formula, space group, case, theory, remark, result, experimental value
Ti4CN3, C2/m, "+1.6% uniaxial strain along [100], other dimensions held", DFT (LDA), -, electronic DOS in a window of about ±0.2 eV centered on the Fermi energy 0.353 states/eV per atom; energy difference ΔE with respect to the unstrained lattice 4.205 meV per atom; uniaxial normal stress (compression negative) 8.904 GPa, -
cobalt bromide (CoBr2), -, "ultrathin sheet, biaxially strained in plane by +3%", hybrid DFT (HSE06), -, ionization potential (IP) 7.34 eV, -
zinc-blende CdTe, F-43m, -1.5% biaxial strain in the (001) plane, PBEsol+D3, -, theoretical energy band gap 0.75 eV, "unstrained CdTe (zinc blende, F-43m): band gap = 1.5 eV"
half-Heusler TaFeSb, -, "(001) biaxial strain, ε = +1%", DFT (PBEsol), -, theoretical smallest valence-to-conduction band gap at the same k-point 1.493 eV, -
monoclinic Cd6ZnSTe6, "Cm, No. 8", "(100) biaxial strain, ε = -0.5%", DFT (PBEsol), -, cell volume per atom 31.6 Å^3/atom, -
hexagonal CoAg, "P-6m2, No. 187", -, DFT (PBE), -, magnetic moment per atom 0.87 μ_B/atom, -
orthorhombic Cu2NiSn, "Cmcm, No. 63", "(001) biaxial strain, ε = -0.5%", DFT (PBE), -, cell volume per atom 13.9 Å^3/atom, unstrained Cu2NiSn (Fm-3m): volume = 13.26 Å³/atom (diffraction)
Zn3S2Se, P3m1, "+4.5% biaxial strain in the (0001) plane, other dimensions held", optB88-vdW, -, electron effective mass 0.12 m0, -
hexagonal HfSiC2, "P63mc, No. 186", -, DFT (PBE), -, bulk modulus B 163 GPa, -
triclinic Li2Mn3O6, "P-1, No. 2", -, DFT (r2SCAN), -, largest atomic spin magnetic moment 3.690 μ_B, -
trigonal CoPt2Si6, "P-3m1, No. 164", -, PET-OMat-S (machine-learned potential), -, cell volume per atom 15.1 Å^3/atom, -
In2SeS, -, "sheet, +2% uniaxial strain in its plane, at right angles to a shortest lattice vector", DFT (PBEsol), -, "energy difference ΔE with respect to the unstrained lattice 2.148 meV per atom; in-plane uniaxial stress (+ tensile, − compressive) 1.035 N/m", -
CuZn4O5, Imm2, -, DFT (PBE), "doubtful: the run may have ended in a false, metastable or unconverged electronic or spin state", magnetic moment per atom 0.00 μ_B/atom, -
tetragonal Li6Se2ClI, "P4/mmm, No. 123", -, DFT (PBE), -, mass per unit volume 2.617 g/cm3; nearest-neighbor distance averaged over all atoms 2.614 Å; a-axis length 4.857 Å; unit-cell edge length c 9.735 Å; ⟨d⟩ from the Se site to its 6 NNs 2.432 Å, -
Ru3Co6Cu5, P3m1, -1% uniaxial strain along [0001], DFT (PBEsol), -, average Poisson strain 0.237 %, -
rhombohedral SnSi4Ge5, "R3m, No. 160", -, MACE-MPA-0 (machine-learned potential), -, cell volume per atom 23.1 Å^3/atom, -